[DFT (LDA)] AlPt₂Ga in I4/mmm: mean density of states in a window of roughly ±0.2 eV centred on EF = 0.380 states/eV per atom, average vF = 8.850 10⁵ m/s
[DFT-r2SCAN] BeO in Fm3̄m: formation energy per atom = -2.51 eV per atom [lab value: BeO (P63mc): formation enthalpy = -609.4 kJ/mol, or -3.158 eV/atom (298 K, Kubaschewski thermochemical tables)]
[HSE06+D3(BJ)] Ti₄S₅Te₃ in P3m1, +2.4% [112̄0] uniaxial strain, lateral dimensions fixed: mean density of states in a window of roughly ±0.4 eV centred on EF = 0.315 states/eV per atom, strain energy Es = 3.865 meV/atom, axial stress under uniaxial loading (tensile positive) = 2.773 GPa
[DFT-HSE06] Au₂CrO₂ in P3̄m1, under biaxial strain of -1% in the (0001) plane (remark: without LO-TO splitting): ω_max(Γ) = 609 1/cm
[SG4] Ag2HgSiSe4 in I-42m, +6.75% shear strain between [110] and [001] (remark: without LO-TO splitting): ω_max(Γ) = 404 1/cm
[DFT-PBEsol] SrRhO6I in P312 (remark: without LO-TO splitting): ω_max(Γ) = 654 1/cm
[DFT-PBEsol] Cd2MnTe3 in P63mc (remark: not the ground state): directionally averaged hole effective mass (harmonic mean) = 0.181 m0, Hill shear modulus = 12.66 GPa, Hill-averaged Young's modulus = 34.51 GPa, second-order elastic constant C11 = 60.62 GPa, second-order elastic constant C12 = 36.04 GPa, second-order elastic constant C13 = 29.14 GPa
[PET-OMat-S (machine-learned potential)] Mo₂TaVC₂ in Cm: formation energy per atom = -0.30 eV per atom
[SevenNet-0 (machine-learned potential)] BaPt₂Ga₂ in I4/mmm: formation energy per atom = -0.84 eV per atom
[DFT-PBEsol] Sr₄ZnCdAs₄ in Cm: directionally averaged hole effective mass (harmonic mean) = 0.218 m0, Hill shear modulus = 26.66 GPa, Hill-averaged Young's modulus = 66.76 GPa, νH = 0.252, vL (polycrystal) = 3.986 km/s
[HSEsol] CsAcTeSe in R3m: theoretical minimum direct energy gap = 2.978 eV
[PET-MAD-S 1.6 (machine-learned potential)] HfZrP₂S₂ in Imm2: formation energy per atom = -1.46 eV per atom
[PBEsol+U] Cu₂CdGeSe₂S₂ in P1: theoretical minimum direct energy gap = 0.705 eV
[DFT-r2SCAN] B₃AlP₃As in Amm2: V/N = 14.4 Å³/atom
[DFT-PBEsol] V₂NiSi₂ in Immm: mean density of states in a window of roughly ±0.2 eV centred on EF = 0.516 states/eV per atom
[PBEsol+SOC] Nb₂Mn₃Si in R3̄m: mean density of states in a window of roughly ±0.2 eV centred on EF = 0.979 states/eV per atom, maximum local spin moment = 1.139 μB, maximum absolute m_orb over all atomic sites = 0.002 μB
[DFT-r2SCAN] NaAlH₄ in Cmcm: formation energy per atom = -0.19 eV per atom [lab value: NaAlH4 (I41/a): formation enthalpy = -114 kJ/mol (298.15 K)]
[PET-OMat-S (machine-learned potential)] LuNi₂Si₂ in I4/mmm, -1% uniaxial deformation along [100]: V/N = 14.4 Å³/atom
[HISS] BaSrCdB2O6 in Cm (remark: doubtful): directionally averaged hole effective mass (harmonic mean) = 1.318 m0
[DFT-PBEsol] Hf₄Pt₄Zn₃Hg in P1̄: mean density of states in a window of roughly ±0.4 eV centred on EF = 0.417 states/eV per atom, Hill shear modulus = 58.72 GPa, Hill-averaged Young's modulus = 158.2 GPa, highest phonon frequency at q = 0 for the cell used in the calculation = 215.9 1/cm, νH = 0.347, vL (polycrystal) = 4.062 km/s
[OFR2] EuC2 in I4/mmm: mean density of states in a window of roughly ±0.2 eV centred on EF = 1.881 states/eV per atom, average vF = 0.817 10⁵ m/s, spin polarisation in the vicinity of the Fermi level = 93.40 %, maximum local spin moment = 6.199 μB
[DFT-HSE06] SrCaF₄ in P4/mmm: theoretical minimum direct energy gap = 9.053 eV
[r2SCAN+D3(BJ)] SrCa₃S₄ in P4/mmm, -0.75% uniaxial deformation along [110] (remark: without LO-TO splitting): ω_max(Γ) = 295 1/cm
[GW (G0W0@PBE)] NaNbS₂ in P6₃/mmc: theoretical band gap = 0.99 eV
[MS-B86bl] Al₂Te₃ in I4₁md: V/N = 37.3 Å³/atom
[DFT-HSE06] CaS₃ in Aea2 (remark: without LO-TO splitting): ω_max(Γ) = 524 1/cm
[DFT-HSE06] Al₃BP₃Sb in P3m1: formation energy per atom = -0.19 eV per atom
[DFT-PBEsol] La3RuZn2 in P4/mmm, -2.4% biaxial strain in the (001) plane, other dimensions held: lowest q = 0 optical phonon frequency ν_opt (minus sign if imaginary) = 48.24 1/cm
[DFT-r2SCAN] Mg2Cd2STe3 in Cm, -3.6% biaxial strain in the (001) plane, other dimensions held: average nearest-neighbour interatomic distance = 2.595 Å, shortest bond length from S to its first coordination sphere = 2.461 Å, maximum first-shell bond length around sulfur = 2.541 Å
[vdW-DF3-opt2] InB₂N₂P in P3m1: formation energy per atom = 0.09 eV per atom
[DFT-HSE06] CuAl₃As₂S₂ in P4̄m2: theoretical band gap = 2.33 eV
[SCAN+rVV10] Mn₅Al₂ in C2/m, at 6 GPa: theoretical band gap = 0.00 eV